{"formula": "rutile GeO2", "sg": "P42/mnm", "case": "+5.4% shear strain between [001] and [100]", "xc": "hybrid DFT (HSE06)", "lowest optical-branch frequency at the BZ center (negative for an imaginary mode) [cm⁻¹]": 170.9}
{"formula": "orthorhombic gold difluoride", "sg": "No. 64", "case": "uniaxial strain ε = +1% along [001]", "xc": "r2SCAN+D3(BJ)", "lowest optical-branch frequency at the BZ center (negative for an imaginary mode) [cm⁻¹]": -115.4}
{"formula": "tetragonal Ca10CuAg", "sg": "No. 139", "case": "(110)-plane biaxial strain: -2.4%", "xc": "DFT (r2SCAN)", "lowest optical-branch frequency at the BZ center (negative for an imaginary mode) [cm⁻¹]": 48.04}
{"formula": "rhombohedral sodium lutetium sulfide", "sg": "No. 166", "xc": "DFT (PBEsol)", "lowest optical-branch frequency at the BZ center (negative for an imaginary mode) [cm⁻¹]": 121.3, "average high-frequency dielectric constant": 5.507, "mean long-wavelength refractive index": 2.347, "signed birefringence (nε − nω)": -0.344}
{"formula": "tetragonal MnCo3Ga4", "sg": "No. 123", "case": "uniaxial strain ε = +2% along [001]", "xc": "PET-OMat-S (machine-learned potential)", "remark": "doubtful: it relaxed to a cell whose proportions differ from the given one's by over 8%", "lowest optical-branch frequency at the BZ center (negative for an imaginary mode) [cm⁻¹]": 77.72}
{"formula": "CaGeF4", "sg": "Amm2", "xc": "DFT (r2SCAN)", "lowest optical-branch frequency at the BZ center (negative for an imaginary mode) [cm⁻¹]": 100.5, "average high-frequency dielectric constant": 2.683, "mean long-wavelength refractive index": 1.638}
{"formula": "tetragonal Rb2NbSeCl5", "sg": "No. 107", "case": "at a pressure of 4 GPa", "xc": "DFT (PBEsol)", "lowest optical-branch frequency at the BZ center (negative for an imaginary mode) [cm⁻¹]": 44.22}
{"formula": "CuO", "sg": "P42/mmc", "case": "-1.6% uniaxial strain along [100]", "xc": "DFT (r2SCAN)", "lowest optical-branch frequency at the BZ center (negative for an imaginary mode) [cm⁻¹]": 174.7}
{"formula": "cubic NaCa4B3N6", "sg": "No. 229", "xc": "PET-OMat-S (machine-learned potential)", "lowest optical-branch frequency at the BZ center (negative for an imaginary mode) [cm⁻¹]": 110.0}
{"formula": "monoclinic BaAu2P2", "sg": "No. 11", "xc": "DFT (PBEsol)", "lowest optical-branch frequency at the BZ center (negative for an imaginary mode) [cm⁻¹]": -26.88}
{"formula": "tetragonal Cd2ZnSeTe2", "sg": "No. 119", "xc": "DFT (PBEsol)", "lowest optical-branch frequency at the BZ center (negative for an imaginary mode) [cm⁻¹]": 38.29}
{"formula": "orthorhombic VIr5", "sg": "No. 65", "xc": "MACE-MPA-0 (machine-learned potential)", "lowest optical-branch frequency at the BZ center (negative for an imaginary mode) [cm⁻¹]": 93.32}
{"formula": "3R-molybdenum diselenide", "lab value": "MoSe2 (P63/mmc): thermal conductivity 30 W/(m K) (in the basal plane, 295 K, frequency-domain magneto-optical Kerr effect), thermal conductivity 35 W/(m K) (in the basal plane, 295 K, time-domain thermoreflectance)", "xc": "rVV10", "lowest optical-branch frequency at the BZ center (negative for an imaginary mode) [cm⁻¹]": 157.9, "isotropic average of the lattice thermal conductivity tensor at 300 K [W m⁻¹ K⁻¹]": 26.16, "phonon thermal conductivity perpendicular to the c-axis at 300 K [W m⁻¹ K⁻¹]": 37.64, "lattice thermal conductivity (κxx + κyy + κzz)/3 at 300 K with one isotope per element [W m⁻¹ K⁻¹]": 28.37}
{"formula": "monoclinic CdGe2Cl6", "sg": "No. 12", "xc": "rVV10", "lowest optical-branch frequency at the BZ center (negative for an imaginary mode) [cm⁻¹]": -28.05}
{"formula": "orthorhombic InAlGa2P4", "sg": "No. 38", "xc": "DFT (PBEsol)", "lowest optical-branch frequency at the BZ center (negative for an imaginary mode) [cm⁻¹]": 60.87}
{"formula": "triclinic ZnIn3AsS4", "sg": "No. 1", "xc": "PET-OMAD-S (machine-learned potential)", "lowest optical-branch frequency at the BZ center (negative for an imaginary mode) [cm⁻¹]": 65.61}